When a (110)-oriented GeNiSi surface in No. 216 (4.0 Å thick) is calculated with PET-OMat-S (machine-learned potential), the surface energy γ is 1.0 J m⁻².

When Ti4N4Cl3Br in No. 42 is calculated with PET-OMat-S+D3(BJ) (machine-learned potential), the enthalpy of formation is -1.7 eV atom⁻¹.

We ran PBE0@PBE on a sheet of 24H-CdI2 in P3m1 (4 layers) and found that its calculated E_gap is 4.0 eV. When bulk CdI2 (phase not stated) is measured, the band gap is 3.48 eV.

When a neutral O vacancy (site 3 of 4) in SnGeHf2O8 in Cmm2 (24-atom cell) is calculated with PBE, the mean outward NN displacement Δr around the defect is -0.056 Å and the max. displacement of host atoms is 0.401 Å.

When ordered Mg0.8Zn0.2O in No. 12 is calculated with r2SCAN, the unit-cell parameter a is 9.877 Å, the b-axis lattice constant is 2.980 Å and the lattice constant c is 7.295 Å.

When rock-salt ZrN is calculated with LDA, the density of states within about 0.4 eV of the Fermi energy is 0.316 states/eV per atom.

We ran RPBE+D3 on a (100)-oriented TeO3 surface in No. 62 (13.2 Å thick) (remark: doubtful: it includes the strain energy of another functional's geometry) and found that its surface energy γ is 1.3 J m⁻².

We ran vdW-DF-C09 on the (100) surface of PtNi2 in Immm (6.7 Å film) and found that its surface energy γ is 3.0 J m⁻².

When a (010)-oriented Mo2W surface in No. 65 (19.8 Å thick) is calculated with LDA, the surface energy γ is 3.4 J m⁻².

We ran PBE on a (110)-oriented CdTe surface (9.1 Å thick) and found that its ionization energy is 5.3 eV. When it is measured, the ionisation energy is 5.8 eV ((110) face).

When PtCuSn2 in Pnnm is calculated with LDA, the density of states within about 0.2 eV of the Fermi energy is 0.365 states/eV per atom.

When a (001)-oriented MoCaO4 surface in No. 88 (5.5 Å thick) is calculated with LDA, the ionization energy is 7.6 eV.

We ran HSE06 on ordered Ge1.5Sn1.5N4 in No. 174 and found that its calculated E_gap is 1.8 eV.

When a Sn-on-Ti substitution (Sn_Ti) in Ti2ZrHf2N5 in No. 12 (substituted fraction x = 1/6) is calculated with r2SCAN, the ΔE_sub is 6.3 eV.

We ran LDA on CuSnO2 in No. 99 and found that its mean atomic volume is 15 Å³/atom.

When ordered In1.5Al0.5O3 in No. 146 is calculated with SCAN, the calculated largest Eg near the Fermi energy is 2.068 eV and the calculated E_gap (HOMO-LUMO) is 2.068 eV.